{"compound": "Zr2Cu3Si", "space_group": "R-3m", "method": "HSE06", "density of states within about 0.2 eV of the Fermi level [states/eV per atom]": 0.352, "spin polarisation near the Fermi level [%]": -7.04, "largest spin moment on one atom [μB]": 0.795}
{"compound": "Pd3Au", "space_group": "I4/mmm", "system": "at 2 GPa", "method": "HSE06", "volume [Å³ per atom]": 15.4}
{"compound": "Pb3SnSe3Te", "space_group": "R3m", "method": "HSEsol", "theoretical smallest direct gap [eV]": 0.392}
{"compound": "nickel monosilicide", "space_group": "P4/nmm", "method": "WC", "density of states within about 0.2 eV of the Fermi level [states/eV per atom]": 0.289, "mean Fermi velocity [10⁵ m/s]": 5.758}
{"compound": "SrClBr", "space_group": "R-3m", "system": "-1% biaxial strain in the (11-20) plane", "method": "r2SCAN", "static dielectric constant": 7.6}
{"compound": "trimanganese silicide", "space_group": "P4/mmm", "method": "LDA", "formation energy [eV per atom]": -0.28, "measured": "Mn3Si (Fm-3m): formation enthalpy -136.8 kJ/mol"}
{"compound": "NaCl-type magnesium selenide", "system": "under +5.4% shear between [110] and [001]", "method": "PBEsol+D3", "energy relative to the unstrained cell [meV/atom]": 8.192, "shear stress [GPa]": 2.454}
{"compound": "Al2AsBi", "space_group": "I-42d", "method": "r2SCAN", "volume [Å³ per atom]": 27.1}
{"compound": "Ni2PdGe4", "space_group": "R-3m", "system": "(0001) in-plane biaxial strain of +3%", "method": "r2SCAN", "lowest optical phonon at the zone centre (negative if imaginary) [cm⁻¹]": 61.06}
{"compound": "CsCl-type MnZn", "method": "r2SCAN", "volume [Å³ per atom]": 14.3, "measured": "volume 14.47 Å³/atom (diffraction)"}
{"compound": "B2AlInPAs3", "space_group": "Cm", "method": "SevenNet-0 (machine-learned potential)", "shear modulus (Hill average) [GPa]": 30.18, "Young's modulus (Hill average) [GPa]": 78.88, "highest zone-centre vibration of the computed cell [cm⁻¹]": 522.2, "Poisson's ratio (Hill average)": 0.307, "Vickers hardness (empirical estimate) [GPa]": 4.557, "longitudinal speed of sound in a polycrystal [km/s]": 4.844}
{"compound": "PbSn4", "space_group": "I4/m", "method": "HSEsol", "volume [Å³ per atom]": 27.1}
{"compound": "TiMgN2", "space_group": "Pmmn", "method": "PBEsol+SOC", "remark": "doubtful: it includes the strain energy of another functional's geometry", "formation energy [eV per atom]": -1.18}
{"compound": "La3H3I2ClBr3", "space_group": "Cm", "method": "r2SCAN+D3(BJ)", "lowest optical phonon at the zone centre (negative if imaginary) [cm⁻¹]": 60.97}
{"compound": "CoZn3N", "space_group": "P4/mmm", "system": "uniaxial strain ∥ [001]: -2%", "method": "LAK", "density of states within about 0.2 eV of the Fermi level [states/eV per atom]": 0.241, "spin polarisation near the Fermi level [%]": -14.85, "largest spin moment on one atom [μB]": 1.074}
{"compound": "Cu2P", "space_group": "Fm-3m", "method": "r2SCAN", "density of states within about 0.2 eV of the Fermi level [states/eV per atom]": 0.384, "mean Fermi velocity [10⁵ m/s]": 7.916, "Drude plasma energy (mean over directions) [eV]": 7.016, "resistivity times mean free path, ρλ (mean over directions) [10⁻¹⁶ Ω m²]": 8.250}